{"compound": "InAl2As2Sb", "space_group": "Pm", "method": "DFT-HSE06", "cell volume per atom [Å^3/atom]": 26.6}
{"compound": "MgBeCu2F8", "space_group": "P-1", "method": "DFT-HSE06", "cell volume per atom [Å^3/atom]": 10.5}
{"compound": "VInF3", "space_group": "Pm-3m", "system": "-2% biaxial strain parallel to (111)", "method": "DFT-r2SCAN", "cell volume per atom [Å^3/atom]": 14.4}
{"compound": "K2PdS2", "space_group": "Cmc21", "method": "MS-B86bl", "cell volume per atom [Å^3/atom]": 26.3}
{"compound": "Y2CuGa", "space_group": "P4/mmm", "method": "MACE-MPA-0 (machine-learned potential)", "cell volume per atom [Å^3/atom]": 22.2}
{"compound": "KLa2FeO6", "space_group": "R-3", "method": "DFT-PBEsol", "cell volume per atom [Å^3/atom]": 13.9}
{"compound": "AlB3N4", "space_group": "P-4m2", "system": "-1.5% strain applied along the [110] axis", "method": "GFN1-xTB (tight binding)", "cell volume per atom [Å^3/atom]": 7.1}
{"compound": "Au2Cu2SnSb", "space_group": "I4mm", "method": "DFT-r2SCAN", "cell volume per atom [Å^3/atom]": 18.4}
{"compound": "In2GaF5", "space_group": "I4mm", "system": "+2% strain applied along the [110] axis", "method": "DFT (LDA)", "cell volume per atom [Å^3/atom]": 17.6}
{"compound": "InGa3As3N", "space_group": "Pm", "system": "+2.4% uniaxial strain along [001]", "method": "r2SCAN+D3(BJ)-ATM", "cell volume per atom [Å^3/atom]": 20.7}
{"compound": "YAgAuIn", "space_group": "I-4m2", "method": "HISS", "cell volume per atom [Å^3/atom]": 20.9}
{"compound": "HfMoTi2N4", "space_group": "Pmm2", "method": "OFR2", "cell volume per atom [Å^3/atom]": 10.0}
{"compound": "Ag3AsS4", "space_group": "I-42m", "expt.": "Ag3AsS4 (Pmn21): volume = 22.33 Å³/atom (diffraction)", "method": "HISS", "cell volume per atom [Å^3/atom]": 22.9}
{"compound": "ordered HfTe0.75Se0.25", "space_group": "C2", "method": "PET-OMat-S (machine-learned potential)", "cell volume per atom [Å^3/atom]": 22.6}
{"compound": "CuAlSn2O6", "space_group": "R3", "system": "at 16 GPa", "method": "OFR2", "cell volume per atom [Å^3/atom]": 10.1}
{"compound": "ordered Mg0.5Hg0.5S", "space_group": "P3m1", "method": "PET-OMAD-S (machine-learned potential)", "cell volume per atom [Å^3/atom]": 23.9}
{"compound": "α-VIr", "space_group": "Cmmm", "system": "-1.2% uniaxial strain along [010]", "expt.": "unstrained VIr (Cmmm): volume = 13.67 Å³/atom (diffraction)", "method": "DFT-PBEsol", "cell volume per atom [Å^3/atom]": 13.3}
{"compound": "LaFe2C2", "space_group": "I4/mmm", "method": "DFT-r2SCAN", "cell volume per atom [Å^3/atom]": 12.3}
{"compound": "CrAl", "space_group": "Cmcm", "method": "DFT-PBEsol", "cell volume per atom [Å^3/atom]": 12.9}
{"compound": "RbCdCl3", "space_group": "P63/mmc", "system": "-0.75% biaxial strain parallel to (10-10)", "expt.": "unstrained RbCdCl3 (Pnma): volume = 26.90 Å³/atom (diffraction)", "method": "DFT-HSE06", "cell volume per atom [Å^3/atom]": 29.9}
{"compound": "Zr6AlO", "space_group": "R-3", "method": "MACE-MPA-0 (machine-learned potential)", "cell volume per atom [Å^3/atom]": 19.6}
{"compound": "Fe2Ni3Cu", "space_group": "P4/mmm", "method": "EAM (force field)", "cell volume per atom [Å^3/atom]": 11.4}
{"compound": "Mg3Mn2HgTe6", "space_group": "P3m1", "method": "DFT-r2SCAN", "remark": "not the ground state", "cell volume per atom [Å^3/atom]": 33.5}
{"compound": "magnetite (Fe3O4)", "space_group": "Fd-3m", "system": "at 20 GPa", "expt.": "Fe3O4 (Fd-3m) at ambient pressure: volume = 10.56 Å³/atom (diffraction)", "method": "DFT-PBEsol", "remark": "doubtful: the run may have ended in a false, metastable or unconverged electronic or spin state", "cell volume per atom [Å^3/atom]": 8.7}